DFT results

* NbPt₄Se₈Te₂ (space group P3m1), under biaxial strain of +2.4% in the (0001) plane, other dimensions fixed: rVV10 calculated band gap Eg 0.00 eV
* Cs₂TaBr₄I₂ (space group I4/mmm): SevenNet-l3i5 (machine-learned potential) (remark: without LO-TO splitting) highest Γ-point phonon frequency 181 cm-1
* CoPt₂Cu (space group P4/mmm): r2SCAN total magnetic moment per atom 0.65 μ_B/atom
* TeAsI (space group Cm), Pm site ordering, fraction of unlike pairs = 50%: LDA calculated band gap Eg 0.97 eV
* PbBi₂HfO₆ (space group R3): MACE-MPA-0 (machine-learned potential) (remark: doubtful: the cell is unstable against strain in DFT) elastic constant C11 106.7 GPa, elastic constant C12 104.7 GPa, elastic constant C13 41.83 GPa, elastic constant C33 69.34 GPa, elastic constant C44 17.40 GPa
* Mn₃Sn (space group Pm-3n): SevenNet-0 (machine-learned potential) (remark: not the ground state) V/N 14.1 Å3/atom [experimental value: Mn3Sn (P63/mmc): volume = 15.77 Å³/atom (diffraction)]
* InAl₃PBi₃ (space group Pmm2): HSE06 calculated band gap Eg 0.00 eV
* Y₂CrAlO₆ (space group P4/mmm): M05-2X (remark: not the ground state) maximum local spin moment 2.789 μB
* Al2InGa5As7Sb (space group Pm), +1% uniaxial strain along [001]: vdW-DF3-opt2 strain energy 0.705 meV per atom, longitudinal stress in uniaxial tension (+) or compression (−) 1.029 GPa
* AgSbSe (space group Pnma), ε_[001] = -0.8%, uniaxial: HSE06 cell length a 12.98 angstrom, unit-cell parameter b 4.340 angstrom, cell parameter along the c axis 6.327 angstrom, D_calc 5.752 g cm⁻³, ⟨dNN⟩ 2.584 angstrom, minimum first-shell distance around Sb 2.551 angstrom
* Hf₃Cu (space group P4/mmm): SevenNet-0 (machine-learned potential) (remark: without LO-TO splitting) highest Γ-point phonon frequency 133 cm-1
* LaTaN₂O (space group Fmmm), under biaxial strain of +1.5% in the (001) plane, other dimensions fixed: PBEsol hole eff. mass (directional harmonic avg.) 0.301 m₀, strain energy 8.438 meV per atom, direction-averaged in-plane stress σip (positive for tension) 7.006 GPa
* RuPd₂Si₄ (space group R-3m): HSE06 E_f -0.36 eV atom⁻¹
* CrOF2 (space group P4/mmm): MS0 (remark: not the ground state) average DOS within approximately ±0.2 eV of the Fermi level 0.148 states/eV per atom, spin polarization near the Fermi level 100 %, maximum local spin moment 2.183 μB
* FeCoB₂ (space group Amm2): LDA average DOS within approximately ±0.2 eV of the Fermi level 0.730 states/eV per atom, average Fermi velocity 1.901 10⁵ m/s, spin polarization near the Fermi level -25.08 %, maximum local spin moment 0.670 μB
* SnPbSeTe (space group P4/nmm), (001) biaxial strain, ε = +1.5%: r2SCAN+rVV10 (remark: doubtful) strain energy 5.474 meV per atom
* Y₂Al₃Si₂ (space group C2/m): HISS calculated band gap Eg 0.00 eV
* Sc4SbTe2Se (space group I4/mmm): vdW-DF average DOS within approximately ±0.2 eV of the Fermi level 0.675 states/eV per atom
* TaPt₂S₃Se₃ (space group Cm), (100) biaxial strain, ε = +1.2%: r2SCAN+D3(BJ) V/N 20.8 Å3/atom
* W₄Ru₃Ir (space group Fmm2): r2SCAN E_f 0.00 eV atom⁻¹
* GdAu₂Pb (space group Fm-3m): HSE06 V/N 22.8 Å3/atom
* ZnCdSn4O6 (space group Pm): r2SCAN calculated band gap Eg 0.65 eV
* Ti₈Pt (space group I4/mmm): r2SCAN V/N 16.6 Å3/atom
* Ag3TlHfS4 (space group P-43m): HSE06 calculated band gap Eg 2.93 eV